DFT results

Ga$_4$HgP$_4$Se (space group No. 160) was studied in r2SCAN, where its V/N equals 21.7 Å^3/atom.
InGaAlTe4 (space group I-4) was studied in PET-OMAD-S (machine-learned potential), where its V/N equals 32.6 Å^3/atom.
Within SevenNet-l3i5 (machine-learned potential), AgCs$_2$F$_6$Rh (space group No. 225) is found to have a V/N of 18.4 Å^3/atom.
GaIr$_6$Mo (space group No. 123) was studied in OFR2, where its V/N equals 14.2 Å^3/atom.
Within PBEsol, Ca$_2$CuGe$_2$ (space group No. 12) is found to have a V/N of 20.7 Å^3/atom.
Within BEEF-vdW, Cu$_2$MnS$_4$Si (space group No. 121) is found to have a V/N of 19.0 Å^3/atom.
Bi$_2$CdK$_4$ (space group No. 166) was studied in HSE06, where its V/N equals 47.8 Å^3/atom.
Ge$_2$Ni$_2$Si$_2$TiV (space group No. 69) was studied in PBEsol, where its V/N equals 12.8 Å^3/atom.
Experimentally, GdTaO4 (P2/c) has a volume of 12.61 Å³/atom (diffraction). Within r2SCAN, M'-type gadolinium tantalate is found to have a V/N of 12.7 Å^3/atom.
BiInTe$_2$ (space group No. 8) was studied in HSE06, where its V/N equals 35.2 Å^3/atom.
PdTaZn$_2$ (space group No. 123) was studied in r2SCAN, where its V/N equals 14.8 Å^3/atom.
In$_6$N$_2$PTi$_6$ (space group No. 12) was studied in r2SCAN, where its V/N equals 17.7 Å^3/atom.
CaCoNiGe2 (space group I-4m2) was studied in PBEsol, where its V/N equals 15.9 Å^3/atom.
AuFeGa$_2$Rh$_4$ (space group No. 123) was studied in PET-OMat-S (machine-learned potential) (remark: doubtful: it relaxed to a cell whose proportions differ from the given one's by over 8%), where its V/N equals 14.4 Å^3/atom.
MgSb$_2$Sn$_2$ (space group No. 36) was studied in PBEsol, where its V/N equals 27.4 Å^3/atom.
Au$_3$Si$_2$Sr (space group No. 12) was studied in r2SCAN, where its V/N equals 20.1 Å^3/atom.
In experiments on Cu2Lu2O5 (Pna21), the volume is 12.50 Å³/atom (diffraction). Within MACE-MPA-0 (machine-learned potential), Cu$_2$Lu$_2$O$_5$ (space group No. 12) is found to have a V/N of 11.8 Å^3/atom.
Within PBEsol, Al$_2$Cu$_3$Pt$_2$ (space group No. 160) is found to have a V/N of 13.5 Å^3/atom.
Within PBEsol, IrNi$_2$PtSc$_2$ (space group No. 12) is found to have a V/N of 14.9 Å^3/atom.
Within r2SCAN, Ga$_2$Mg$_3$Rh (space group No. 71) is found to have a V/N of 17.9 Å^3/atom.
Within r2SCAN, CrMo2C2 (space group C2/m) is found to have a V/N of 11.1 Å^3/atom.
Within r2SCAN, Ag$_4$CaIn$_2$Mg (space group No. 12) is found to have a V/N of 20.3 Å^3/atom.
Bi$_2$CaO$_4$ (space group No. 43) was studied in MACE-MPA-0 (machine-learned potential), where its V/N equals 16.9 Å^3/atom.
In experiments on CuGaSe2 (I-42d), the volume is 21.76 Å³/atom (293 K, diffraction). Within PBEsol+D3, chalcopyrite copper gallium selenide (space group No. 122) is found to have a V/N of 21.5 Å^3/atom.